YZn2Ga2 (I4/mmm, tetragonal) | MACE-MPA-0 (machine-learned potential) | compression modulus 83 GPa
Mg4ZnS2SeTe2 (Cm) | PET-OMat-S (machine-learned potential) | compression modulus 44 GPa
Ca4PBr5 (C2/m, monoclinic) | GGA-PBEsol | compression modulus 22 GPa
In4GaN5 (Imm2, orthorhombic) | PET-OMAD-S+D3(BJ) (machine-learned potential) | compression modulus 145 GPa
TaMoSi (Fmmm, orthorhombic) | PET-OMAD-S (machine-learned potential) | compression modulus 213 GPa
BeMgSn2As4 (I-4, tetragonal) | PET-OMat-S+D3(BJ) (machine-learned potential) | compression modulus 58 GPa
Au3Sn2Pb (R32) | PET-OMat-S (machine-learned potential) | compression modulus 67 GPa
AlZrZn2 (P4/mmm, tetragonal) | GGA-PBEsol | compression modulus 102 GPa
Sc4Zr2In2ON (I4/mmm, tetragonal) | GGA-PBEsol | compression modulus 123 GPa
Na2YBiTeSe3 (Pm, monoclinic) | PET-MAD-S 1.6 (machine-learned potential) | compression modulus 34 GPa
Hf2SiGeO8 (I-4m2, tetragonal) | r²SCAN | compression modulus 234 GPa
Zn4SSeTe2 (P3m1, trigonal) | Stillinger-Weber (force field) | compression modulus 86 GPa
TaMoNiAl (F-43m, cubic) | PET-OMat-S (machine-learned potential) | compression modulus 184 GPa
K2PbSnAs2 (P3m1, trigonal) | GGA-PBEsol | compression modulus 25 GPa
AlMo7 (P4/mmm, tetragonal) | GGA-PBEsol | compression modulus 251 GPa
SrMg5Te6 (C2/m, monoclinic) | GGA-PBEsol | compression modulus 46 GPa
GaAl3As2Sb2 (Cm, monoclinic) | GGA-PBEsol | compression modulus 61 GPa
La2AsTe (R-3m, rhombohedral) | PET-OMat-S (machine-learned potential) | compression modulus 59 GPa
ScIn2S4 (Imma) | PET-MAD-S 1.6 (machine-learned potential) | compression modulus 61 GPa
Sr2AlVO6 (Fm-3m, cubic) | GGA-PBEsol | compression modulus 185 GPa
BaSrMg (Imma) | GGA-PBEsol | compression modulus 14 GPa
V6PtSi (Pm-3, cubic) | GGA-PBEsol | compression modulus 225 GPa
Ca2SiO4 (P21/m, monoclinic) | rigid-ion Morse (force field) (remark: doubtful) | compression modulus 102 GPa [experimental value: Ca2SiO4 (P21/c): bulk modulus = 103 GPa (powder)]
Hf2NbIrO8 (Cmm2, orthorhombic) | PET-MAD-S 1.6 (machine-learned potential) | compression modulus 222 GPa
V2Pt3 (I4/mmm, tetragonal) | PET-OMat-S (machine-learned potential) | compression modulus 222 GPa
K2CaSnGeS4 (Cm, monoclinic) | GGA-PBEsol | compression modulus 27 GPa
BaCaAg2AsP (C2/m, monoclinic) | PET-MAD-S 1.6 (machine-learned potential) | compression modulus 56 GPa
In2AlP2As (P3m1, trigonal) | GFN1-xTB (tight binding) | compression modulus 64 GPa
YPdGa2Al4 (P4/mmm, tetragonal) | GGA-PBEsol | compression modulus 98 GPa
CdHgZn2Se4 (P-42m, tetragonal) | GGA-PBEsol | compression modulus 58 GPa
Cs2Zn2SnTe4 (C2/m, monoclinic) | PET-OMAD-S (machine-learned potential) | compression modulus 22 GPa
Ga2AlN2P (P3m1) | GGA-PBEsol | compression modulus 135 GPa